With HSE06@PBE, we obtain for monoclinic AlB2N3 in Cm, no. 8 a calculated electronic band gap of 4.11 eV.

With DFT (PBEsol), we obtain for FeNiB2 in Pmc21 (+1.5% shear strain between [001] and [010]) a ⟨dNN⟩ of 1.950 Å, a shortest bond length from Ni to its first coordination sphere of 2.063 Å and a longest Ni bond length in the first coordination shell of 2.150 Å.

With PBE+D3(BJ), we obtain for trigonal Ga3InSe3S in P3m1, no. 156 a formation enthalpy of -0.56 eV per atom.

Calculations on trigonal ordered GaP0.25As0.75 in P3m1, no. 156 with TASK yield a hole effective mass (harmonic mean over directions) of 0.194 m_0.

Calculations on rhombohedral MgGeTi2O6 in R3, no. 146 with LDA+U yield a hole effective mass (harmonic mean over directions) of 5.601 m_0.

Calculations on 1T-lithium titanium disulfide with vdW-DF-cx yield an average DOS within approximately ±0.2 eV of the Fermi level of 0.513 states/eV per atom and an average electron speed at the Fermi level of 3.701 10⁵ m/s.

When WSe2 (P63/mmc) is measured, the band gap is 1.3 eV (2H, time-resolved ARPES). Calculations on 2H-tungsten(IV) selenide in P63/mmc, no. 194 with DFT (PBE) yield a calculated electronic band gap of 0.98 eV.

With PET-OMat-S (machine-learned potential), we obtain for monoclinic PdP2 (palladium diphosphide) in C2/c, no. 15 ((001)-plane biaxial strain: +1%) a mean atomic volume of 17.3 Å³ per atom.